Computed values

According to optB88-vdW, As2 Ga2 In5 Sb5 in R3m (under 3 GPa) has a near-Fermi-level density of states (DOS, window half-width ≈ 0.4 eV) of 0.056 states/eV per atom.
According to DFT (LDA), Ag2 Al3 Y2 in C2/m has a near-Fermi-level density of states (DOS, window half-width ≈ 0.2 eV) of 0.505 states/eV per atom.
At the GAM level, Co1 Fe5 Pd6 in Immm shows a net magnetic moment μ of 1.6 Bohr magnetons per atom.
According to DFT (r2SCAN), a sheet of Hf4Se3Te5 (+1.5% biaxial strain in its plane) (remark: doubtful) has an ionization potential (IP) of 5.1 eV.
At the DFT (r2SCAN) level, Al2 Ru1 in Pnma shows a near-Fermi-level density of states (DOS, window half-width ≈ 0.4 eV) of 0.361 states/eV per atom, a polycrystalline shear modulus in the Voigt-Reuss-Hill approximation of 94.58 GPa, a VRH-averaged elastic modulus E of 241.0 GPa, a ΔE (vs. Fddd phase) of 96.07 meV atom⁻¹, a ν$_{VRH}$ of 0.274 and an isotropic aggregate V$_P$ of 7.003 km s⁻¹.
At the PET-OMAD-S+D3(BJ) (machine-learned potential) level, Sb4 Se3 in R$\bar{3}$m (under biaxial strain of -3% in the (0001) plane) shows an energy relative to the unstrained structure of 6.882 meV atom⁻¹ and a mean in-plane normal stress in the tension-positive convention of -1.502 GPa.
At the DFT (r2SCAN) level, hexagonal diamond silicon in P6$_3$/mmc (under biaxial strain of -3.6% in the (11$\bar{2}$0) plane) shows an energy relative to the unstrained structure of 38.27 meV atom⁻¹ and a mean in-plane normal stress in the tension-positive convention of -8.581 GPa.
According to PET-MAD-S 1.6+D3(BJ) (machine-learned potential), ordered Ba$_{0.5}$Sr$_{0.5}$GaF$_5$ in Imm2 has a formation energy of -3.4 eV atom⁻¹.
At the DFT (r2SCAN) level, Ag3 Bi1 Se4 in Fmm2 shows a length of lattice vector a of 8.622 angstrom, a unit cell dimension b of 8.634 angstrom, a lattice parameter c of 12.16 angstrom, a mass per unit volume of 6.226 g/cm3 and an average nearest-neighbor distance of 2.625 angstrom.
According to DFT-PBEsol, Pt4NiGa in Cmmm (spins alternating (010) planes) has a net magnetic moment μ of 0.0 Bohr magnetons per atom.
According to BLYP, ilmenite-type zinc metatitanate (under biaxial strain of +3% in the (0001) plane) has a m$_h$* (harmonic average over directions) of 1.806 m_0, an energy relative to the unstrained structure of 22.23 meV atom⁻¹ and a mean in-plane normal stress in the tension-positive convention of 10.30 GPa.
At the DFT-PBEsol level, Ba2 H2 Se1 in I4/mmm (uniaxial strain ∥ [100]: -1.6%) shows a volume per atom of 23 Å³/atom.
According to DFT-PBEsol, Si2 Ti1 Zr2 in P4/mbm has a formation energy of -0.9 eV atom⁻¹.
At the v2-sregTM level, Se4 Te1 Zr1 in C2/m (under biaxial strain of -1.5% in the (100) plane) shows a calculated band gap of 0.7 eV.
At the DFT (r2SCAN) level, BaSrPdAg3Ga4 in I212121 (+1.5% uniaxial strain along [001]) shows a first-shell Pd bond distance (max.) of 2.588 angstrom and a strain averaged over the two transverse directions of -0.654 %.
According to DFT (LDA), Cr1 Mo2 N5 W2 in P3m1 (uniaxial strain ∥ [0001]: -0.75%) has a near-Fermi-level density of states (DOS, window half-width ≈ 0.2 eV) of 0.638 states/eV per atom.
At the hybrid DFT (HSE06) level, H2 Lu1 O2 S2 Y1 in Pm shows a strong-absorption edge at α = 10 × 10⁴ cm⁻¹ of 4.721 eV, a reflectance at 589 nm of 13.85 %, an index of refraction at 589 nm of 2.186, an extinction coefficient k at 589 nm of 0.000, an index of refraction at 193 nm of 2.700 and an extinction coefficient k at 193 nm of 1.237.
At the HSE06+D3(BJ) level, h-ditungsten trinitride (under 1.5 GPa) shows a calculated band gap of 0.0 eV.
At the mBEEF level, ordered HfNiSi$_{0.5}$Ge$_{1.5}$ in Amm2 shows a near-Fermi-level density of states (DOS, window half-width ≈ 0.2 eV) of 0.274 states/eV per atom.
According to DFT (r2SCAN), Pt1 Ru1 V2 in Cmmm has a volume per atom of 14 Å³/atom.
At the r²SCAN+D3(BJ)-ATM level, Nb$_2$C (diniobium carbide) in P$\bar{3}$m1 shows a volume per atom of 14 Å³/atom.
According to GAM, C1 Si13 in Imm2 (under 10 GPa) has a volume per atom of 17 Å³/atom.
At the LAK level, Mg1 Mn1 N1 Ni2 in P4/mmm shows a net magnetic moment μ of 0.8 Bohr magnetons per atom.
At the DFT-PBEsol level, Co1 N2 O8 Sr2 in C2/m (under 4 GPa) (remark: doubtful) shows a volume per atom of 12 Å³/atom.
According to DFT-PBEsol, Co2 Ir1 Ni2 in P4/n has a near-Fermi-level density of states (DOS, window half-width ≈ 0.4 eV) of 1.500 states/eV per atom, a spin polarization near the Fermi level of -10.81 % and a maximum atom-resolved spin moment of 1.357 Bohr magnetons.
At the r²SCAN+D3(BJ) level, S4 Se2 Ta2 W1 in P3m1 shows a mass per unit volume of 7.536 g/cm3, an average nearest-neighbor distance of 2.487 angstrom, a length of lattice vector a of 3.314 angstrom, a lattice parameter c of 19.27 angstrom and an average of the 6 shortest interatomic distances from the Ta site of 2.465 angstrom.
At the DFT (r2SCAN) level, sodalite-type Sr$_4$Al$_6$O$_{12}$S shows a volume per atom of 17 Å³/atom.
At the r²SCAN+D3(BJ) level, C2I4O2Pt2 in C2/c (+1.6% biaxial strain in the (010) plane, other dimensions held) shows an average nearest-neighbor distance of 1.880 angstrom, a d$_{min}$(O–first shell) of 1.137 angstrom and a first-shell O bond distance (max.) of 1.137 angstrom.
According to hybrid DFT (HSE06), Ba4 Cl4 Si1 in C2/m has a calculated band gap of 0.7 eV.
At the DFT-PBEsol level, Bi2 Cs2 Lu2 S1 in I4/mmm (uniaxial strain ∥ [100]: +0.8%) shows a near-Fermi-level density of states (DOS, window half-width ≈ 0.2 eV) of 0.287 states/eV per atom, an energy relative to the unstrained structure of 0.546 meV atom⁻¹ and a uniaxial stress σ (positive in tension) of 0.664 GPa.
At the hybrid DFT (HSE06) level, ordered Ba$_{0.5}$Sr$_{0.5}$TiO$_3$ in Imm2 shows a calculated band gap of 3.4 eV. When Ba0.5Sr0.5TiO3 (alloy, Pm-3m) is measured, the band gap is 3.46 eV (film, optical absorption edge).
At the DFT-PBEsol level, Na2SiSe3 in P21/c shows an electron effective mass m* of 0.72 m_0.